Simulation summary

LiBaVO4 (lithium barium vanadium oxide) in No. 12 by r2SCAN meta-GGA => net magnetic moment μ 0.0 Bohr magnetons per atom
NaCaAs in Pnma by r²SCAN+rVV10 => D_calc 3.17 g/cm^3, decomposition energy ΔEd (compound minus competing phases) -46 meV per atom, energy of cohesion 3.17 eV per atom
TaWO5I in No. 8 by r2SCAN meta-GGA => net magnetic moment μ 0.0 Bohr magnetons per atom
RbAlSi (rubidium aluminum silicide) in No. 12 by HSE06 hybrid DFT => theoretical smallest valence-to-conduction band separation at the same k-point 1.12 eV
LiBeH3 in R-3c by r2SCAN meta-GGA => D_calc 1.01 g/cm^3, decomposition energy ΔEd (compound minus competing phases) 121 meV per atom, energy of cohesion 2.63 eV per atom
CsKSrBr4 in Imma by r2SCAN meta-GGA => ΔEf -2.1 eV per atom
LiCuTiBr6 (lithium copper titanium bromide) in No. 1 by HSEsol => theoretical smallest valence-to-conduction band separation at the same k-point 2.02 eV, D_calc 4.40 g/cm^3
Ni2CoSe2 in C2 by r2SCAN meta-GGA => ΔEf -0.2 eV per atom
CdI2-type cobalt(IV) oxide, element: Li by r²SCAN+U => average lithium insertion voltage 4.31 V, interstitial lithium storage capacity 274 mAh/g
β-silver tetraiodomercurate(II) by r²SCAN+rVV10 => D_calc 6.03 g/cm^3, energy of cohesion 2.13 eV per atom [experiment: density = 6.02 g/cm³]
SnTa2MoS6 (tin tantalum molybdenum sulfide) in No. 182 by r2SCAN meta-GGA => net magnetic moment μ 0.0 Bohr magnetons per atom
Pd2CuGa intermetallic in No. 225 by r2SCAN meta-GGA => ΔEf -0.5 eV per atom
vacancy-ordered double perovskite Cs2PdBr6 in Fm-3m by HSE06 hybrid DFT => theoretical E_gap 1.6 eV [experiment: band gap = 1.6 eV (indirect)]
MgSnF4 (magnesium tin fluoride) in No. 186 by GGA-PBE => average volume per atom 22 Å³/atom
Co2FeSbO6 in R3 by r²SCAN+U => D_calc 6.08 g/cm^3
monoclinic palladium diselenide by r²SCAN+rVV10 => net magnetic moment μ 0.0 Bohr magnetons per atom
Ba3O(CO4) in No. 15 by r2SCAN meta-GGA => ΔEf -2.5 eV per atom
Mn2FeIrAs2 (manganese iron iridium arsenide) in No. 115 by r2SCAN meta-GGA => net magnetic moment μ 0.8 Bohr magnetons per atom
strontium chlorite in No. 68 by r²SCAN+rVV10 => net magnetic moment μ 0.0 Bohr magnetons per atom
Cs2AuOF in No. 63 by HSE06 hybrid DFT => ΔEf -1.5 eV per atom
V3CAs in No. 63 by r2SCAN meta-GGA => average volume per atom 12 Å³/atom [experiment: volume = 12.21 Å³/atom (diffraction)]
iron thiophosphate in No. 2 by r²SCAN+rVV10 => D_calc 3.16 g/cm^3, decomposition energy ΔEd (compound minus competing phases) 9 meV per atom, energy of cohesion 3.96 eV per atom [experiment: FePS3 (C2/m): density = 3.1 g/cm³ (X-ray density, X-ray diffraction)]
Na2Au3In intermetallic in No. 53 by r2SCAN meta-GGA => ΔEf -0.4 eV per atom
CaNiSn intermetallic in No. 62 by r2SCAN meta-GGA => average volume per atom 21 Å³/atom